DFT results

| Compound | Space group | System | experimental value | Method | Result |
|---|---|---|---|---|---|
| MgZnSeTe | Pmm2 | +1% biaxial strain parallel to (001) | - | DFT-PBEsol | lattice constant a 4.252 Å; lattice constant b 4.319 Å; lattice constant c 5.973 Å; density 4.485 g/cm³; mean distance to the nearest neighbour 2.553 Å; shortest distance from Se to its first shell of neighbours 2.506 Å |
| RuPt | P6̄m2 | under 6 GPa | - | DFT (r2SCAN) | lattice constant a 2.741 Å; lattice constant c 4.367 Å; density 17.31 g/cm³; mean distance to the nearest neighbour 2.697 Å; shortest distance from Pt to its first shell of neighbours 2.697 Å; longest distance from Pt to its first shell of neighbours 2.741 Å |
| K₃NaCr₂O₈ | P3̄m1 | - | a = 5.857, c = 7.521 Å (diffraction), density = 2.767 g/cm³ (hexagonal) | DFT-PBE | lattice constant a 5.950 Å; lattice constant c 7.625 Å; density 2.644 g/cm³; mean distance to the nearest neighbour 1.941 Å; shortest distance from Cr to its first shell of neighbours 1.638 Å; longest distance from Cr to its first shell of neighbours 1.666 Å |
| alpha-pentatantalum trisilicide | - | -2% biaxial strain parallel to (110) | unstrained Ta5Si3 (I4/mcm): a = 6.503, c = 11.849 Å (experimental value quoted from Parthé et al. 1955); unstrained Ta5Si3 (β, Si3W5 type, I4/mcm): density = 13.3 g/cm³ | DFT-PBE | lattice constant a 6.536 Å; lattice constant c 11.70 Å; density 13.16 g/cm³; mean distance to the nearest neighbour 2.547 Å; shortest distance from Ta to its first shell of neighbours 2.538 Å; longest distance from Ta to its first shell of neighbours 3.173 Å |
| AuPbO₂ | P6₃/mmc | - | - | DFT-PBE | lattice constant a 3.757 Å; lattice constant c 12.44 Å; density 9.524 g/cm³; mean distance to the nearest neighbour 2.107 Å; shortest distance from O to its first shell of neighbours 1.997 Å; longest distance from O to its first shell of neighbours 1.997 Å |
| InGaS₂ | P6̄m2 | - | - | PBE+D3(BJ) | lattice constant a 3.728 Å; lattice constant c 15.71 Å; density 4.365 g/cm³; mean distance to the nearest neighbour 2.441 Å |
| RhCu | Pmma | - | - | DFT-PBE | lattice constant a 4.341 Å; lattice constant b 2.687 Å; lattice constant c 4.556 Å; density 10.40 g/cm³; mean distance to the nearest neighbour 2.605 Å; shortest distance from Cu to its first shell of neighbours 2.597 Å |
| PdAuAg6 | P4/mmm | -2.4% biaxial strain in the (001) plane | - | DFT (r2SCAN) | lattice constant a 3.984 Å; lattice constant c 8.433 Å; density 11.79 g/cm³; mean distance to the nearest neighbour 2.817 Å; shortest distance from Pd to its first shell of neighbours 2.817 Å; longest distance from Pd to its first shell of neighbours 2.876 Å |
| Dy₄Rh₆CoSi₆ | Im3̄m | - | - | DFT-PBE | lattice constant a 8.275 Å |
| Ga₃TeS₂ | - | freestanding sheet, in-plane uniaxial ε = +0.75%, ⊥ shortest lattice translation | - | DFT-PBE | lattice constant a 3.812 Å; lattice constant b 19.81 Å; mean distance to the nearest neighbour 2.431 Å; height between the outermost atoms 5.353 Å; shortest distance from S to its first shell of neighbours 2.374 Å; longest distance from S to its first shell of neighbours 2.411 Å |
| Ta₃PtSi₄ | Pm | - | - | DFT-PBEsol | lattice constant a 5.039 Å; lattice constant b 3.877 Å; lattice constant c 6.247 Å; density 11.71 g/cm³; mean distance to the nearest neighbour 2.470 Å; β of the conventional cell 98.85 ° |
| BiCrS₂Br₂ | Pmm2 | +3.6% [010] uniaxial strain | - | rev-vdW-DF2 | lattice constant a 3.737 Å; lattice constant b 5.360 Å; lattice constant c 8.028 Å; density 5.008 g/cm³; mean distance to the nearest neighbour 2.615 Å; shortest distance from Br to its first shell of neighbours 2.532 Å |
| InGaAl₄P₆ | C222 | - | - | DFT-PBEsol | lattice constant a 5.538 Å; lattice constant b 16.54 Å; lattice constant c 5.538 Å; density 3.132 g/cm³; mean distance to the nearest neighbour 2.378 Å; shortest distance from In to its first shell of neighbours 2.514 Å |
| rock-salt NaF | Fm-3m | +1% biaxial strain in the (111) plane | unstrained NaF (villiaumite, Fm-3m): a = 4.619 Å, density = 2.78 g/cm³ | DFT-PBE | lattice constant a 4.717 Å; density 2.658 g/cm³; mean distance to the nearest neighbour 2.359 Å; shortest distance from Na to its first shell of neighbours 2.359 Å; longest distance from Na to its first shell of neighbours 2.359 Å; strain normal to the (111) plane -0.688 % |
| In₂GaP₃ | Imm2 | -1.6% [010] uniaxial strain | - | DFT-PBEsol | lattice constant a 4.044 Å; lattice constant b 11.95 Å; lattice constant c 5.790 Å; density 4.655 g/cm³; mean distance to the nearest neighbour 2.414 Å; shortest distance from In to its first shell of neighbours 2.527 Å |
| Fe₂CoNi | P4/mmm | -2.25% biaxial strain parallel to (001) | - | DFT-PBE | lattice constant a 2.842 Å; lattice constant c 5.674 Å; density 8.307 g/cm³; mean distance to the nearest neighbour 2.455 Å; shortest distance from Co to its first shell of neighbours 2.450 Å; longest distance from Co to its first shell of neighbours 2.842 Å |
| Sr2GaSbO6 | I4/m | - | a = 5.54, c = 7.9 Å (B-site ordered tetragonal double perovskite, 300 K, laboratory powder XRD), density = 6.22 g/cm³ (tetragonal) | DFT-PBE | lattice constant a 5.595 Å; lattice constant c 8.116 Å; density 6.049 g/cm³; mean distance to the nearest neighbour 2.127 Å |
| TiCo | P6̄m2 | - | - | DFT-PBEsol | lattice constant a 2.821 Å; lattice constant c 3.756 Å; density 6.849 g/cm³; mean distance to the nearest neighbour 2.486 Å; shortest distance from Co to another atom 2.486 Å |
| CdZnSn₂O₆ | R3 | -1% biaxial strain parallel to (0001) | - | DFT-PBE | lattice constant a 5.424 Å; lattice constant c 14.84 Å; density 6.737 g/cm³; mean distance to the nearest neighbour 2.080 Å; shortest distance from Cd to its first shell of neighbours 2.224 Å; longest distance from Cd to its first shell of neighbours 2.487 Å |
| delta-molybdenum mononitride | P6₃mc | - | a = 5.725, c = 5.608 Å (hexagonal, N superlattice); MoN (hexagonal): density = 9.2 g/cm³ (298 K) | DFT (LDA) | lattice constant a 5.652 Å; lattice constant c 5.589 Å; density 9.447 g/cm³; mean distance to the nearest neighbour 2.121 Å; shortest distance from N to its first shell of neighbours 2.107 Å; longest distance from N to its first shell of neighbours 2.189 Å |
| ThAu | Cmcm | +1.5% biaxial strain parallel to (001) | - | DFT (r2SCAN) | lattice constant a 3.926 Å; lattice constant b 11.95 Å; lattice constant c 4.500 Å; density 13.50 g/cm³; mean distance to the nearest neighbour 3.006 Å; shortest distance from Au to its first shell of neighbours 2.908 Å |
| Sn2Cd2Se3Te | Pmmm | +0.75% biaxial strain in the (001) plane | - | DFT-PBE | lattice constant a 4.280 Å; lattice constant b 5.979 Å; lattice constant c 8.495 Å; density 6.315 g/cm³; mean distance to the nearest neighbour 2.956 Å; shortest distance from Sn to its first shell of neighbours 2.929 Å |
| Al₂B₃N₅ | Cm | - | - | DFT-PBE | lattice constant a 5.780 Å; lattice constant b 2.671 Å; lattice constant c 11.61 Å; density 2.900 g/cm³; mean distance to the nearest neighbour 1.563 Å; β of the conventional cell 91.83 ° |
| HfSn3Se8 | P-4m2 | at 8 GPa | - | PBE+D3(BJ) | lattice constant a 4.404 Å; lattice constant c 14.20 Å; density 7.033 g/cm³; mean distance to the nearest neighbour 2.585 Å; shortest distance from Se to its first shell of neighbours 2.537 Å; longest distance from Se to its first shell of neighbours 2.619 Å |
| Pb₂HfTiO₆ | I4/m | +0.8% biaxial strain parallel to (001) | - | DFT-PBEsol | lattice constant a 5.683 Å; lattice constant c 8.029 Å; density 9.438 g/cm³; mean distance to the nearest neighbour 2.114 Å; shortest distance from Hf to its first shell of neighbours 2.060 Å; longest distance from Hf to its first shell of neighbours 2.078 Å |
| CdIn | Pmmn | -3% biaxial strain parallel to (001) | - | DFT-PBEsol | lattice constant a 3.125 Å; lattice constant b 4.272 Å; lattice constant c 6.882 Å; density 8.214 g/cm³; mean distance to the nearest neighbour 3.095 Å; shortest distance from In to its first shell of neighbours 3.125 Å |
| InB₇P₈ | Pmm2 | under 1.5 GPa | - | r2SCAN+D3(BJ) | lattice constant a 3.252 Å; lattice constant b 6.908 Å; lattice constant c 11.66 Å; density 2.778 g/cm³; mean distance to the nearest neighbour 1.872 Å; shortest distance from B to its first shell of neighbours 1.766 Å |
| Ba3SrNb2O9 | P63/mmc | - | a = 6.064, c = 15.38 Å (diffraction) | DFT (r2SCAN) | lattice constant a 6.021 Å; lattice constant c 15.90 Å; density 5.518 g/cm³; mean distance to the nearest neighbour 2.158 Å; shortest distance from Sr to its first shell of neighbours 2.433 Å; longest distance from Sr to its first shell of neighbours 2.433 Å |
| zinc sulfide | P6₃mc | initial structure: P63mc, variant 1 | a = 3.82, c = 50.08 Å (16-layer polytype, diffraction); ZnS (α, hexagonal, P63mc): density = 3.98 g/cm³ | DFT (r2SCAN) | lattice constant a 3.810 Å; lattice constant c 49.78 Å; density 4.138 g/cm³; mean distance to the nearest neighbour 2.333 Å; shortest distance from Zn to another atom 2.332 Å |
| TiSi2-type RuAl₂ | - | -2% [100] uniaxial strain | RuAl2 (Fddd): a = 4.716, b = 8.011, c = 8.788 Å (powder, X-ray Rietveld refinement, on the paper's own axes); unstrained RuAl2 (Fddd): density = 6.206 g/cm³ (X-ray) | DFT (r2SCAN) | lattice constant a 4.610 Å; lattice constant b 8.008 Å; lattice constant c 8.822 Å; density 6.324 g/cm³; mean distance to the nearest neighbour 2.570 Å; shortest distance from Ru to its first shell of neighbours 2.570 Å |
| SrEuTi2O6 | Fm-3m | at 3 GPa | - | DFT-PBEsol | lattice constant a 7.734 Å; density 6.192 g/cm³; mean distance to the nearest neighbour 2.094 Å; shortest distance from O to its first shell of neighbours 1.934 Å; longest distance from O to its first shell of neighbours 1.934 Å; change in volume -1.513 % |
| HfZrVN₃ | Imm2 | - | - | DFT-PBEsol | lattice constant a 3.117 Å; lattice constant b 4.432 Å; lattice constant c 9.312 Å; density 9.363 g/cm³; mean distance to the nearest neighbour 2.169 Å; shortest distance from N to its first shell of neighbours 2.154 Å |